DFT results

- wurtz-stannite CdLi2GeS4: HSE06 volume per atom 21 Å^3/atom; vs experiment: volume = 21.10 Å³/atom (296 K, diffraction)
- L12 PbPd3: r2SCAN+D4 volume per atom 17 Å^3/atom; vs experiment: volume = 16.16 Å³/atom (diffraction)
- tetragonal BeI2 (I41/acd): PET-MAD (a learned potential that was trained on r2SCAN), at its own relaxed structure and not DFT's volume per atom 34 Å^3/atom; vs experiment: volume = 33.01 Å³/atom (diffraction)
- Ba2TbNbO6 (I4/m): r2SCAN0 volume per atom 15 Å^3/atom; vs experiment: volume = 15.19 Å³/atom (diffraction)
- zircon-type ZrSiO4, r2SCAN-optimized structure: AFQMC (remark: in a supercell of 12 atoms, carried to the infinite crystal by the RPA) volume per atom 11 Å^3/atom; vs experiment: volume = 10.90 Å³/atom (diffraction)
- Magnéli phase Ti4O7: vdW-DF2 volume per atom 11 Å^3/atom; vs experiment: volume = 10.57 Å³/atom (diffraction)
- cubic Ag3PO4 (P-43n): HSEsol volume per atom 13 Å^3/atom; vs experiment: volume = 13.68 Å³/atom (diffraction)
- rock-salt MgO: PBEsol, at 300 K with vibrations, on the crystal relaxed again in that volume per atom 10 Å^3/atom; vs experiment: volume = 9.34 Å³/atom (296 K, diffraction)
- orthorhombic ZnBaF4 (Cmc21): r2SCAN volume per atom 15 Å^3/atom; vs experiment: volume = 14.93 Å³/atom (290 K, diffraction)
- Ni3V2O8 (Cmce): MS2 volume per atom 11 Å^3/atom; vs experiment: volume = 10.65 Å³/atom (diffraction)
- orthorhombic Sn2ZnNa2S6 (Fdd2): B3LYP volume per atom 28 Å^3/atom; vs experiment: volume = 25.28 Å³/atom (293 K, diffraction)
- cubic diamond (C): AM05 volume per atom 6 Å^3/atom; vs experiment: volume = 5.67 Å³/atom (283 K, diffraction)
- β-Ga2O3 (C2/m): MACE-MPA-0 (a learned potential that was trained on PBE), at its own relaxed structure and not DFT's volume per atom 11 Å^3/atom; vs experiment: volume = 10.44 Å³/atom (273 K, diffraction)
- alpha-Cd3As2 (I41/acd): B3LYP volume per atom 28 Å^3/atom; vs experiment: volume = 25.36 Å³/atom (100 K, diffraction)
- CdCl2-type CoCl2 (R-3m): BEEF-vdW volume per atom 23 Å^3/atom; vs experiment: volume = 21.09 Å³/atom (diffraction)
- fcc Pb: r2SCAN+D3 volume per atom 30 Å^3/atom; vs experiment: volume = 30.33 Å³/atom (diffraction)
- SmRh2 (Fd-3m): PBE0 volume per atom 18 Å^3/atom; vs experiment: volume = 17.86 Å³/atom (diffraction)
- LaAl (Cmcm): B3LYP volume per atom 28 Å^3/atom
- orthorhombic NbCuK2S4 (Fddd): r2SCANh volume per atom 27 Å^3/atom; vs experiment: volume = 26.50 Å³/atom (diffraction)
- BeSO4 (I-4): BLYP volume per atom 13 Å^3/atom; vs experiment: volume = 11.59 Å³/atom (diffraction)
- orthorhombic Al2BeO4 (Pnma): r2SCAN+D4 volume per atom 8 Å^3/atom; vs experiment: volume = 8.16 Å³/atom (diffraction)
- monoclinic MnB4 (P21/c): RPBE volume per atom 7 Å^3/atom; vs experiment: MnB4 (C2/m): volume = 7.33 Å³/atom (diffraction)
- rock-salt YbSe (Fm-3m): PBE+D3 volume per atom 24 Å^3/atom; vs experiment: volume = 26.09 Å³/atom (diffraction)
- cubic CaTiO3 (Pm-3m): B3LYP volume per atom 12 Å^3/atom; vs experiment: CaTiO3 (Pnma): volume = 11.17 Å³/atom (diffraction)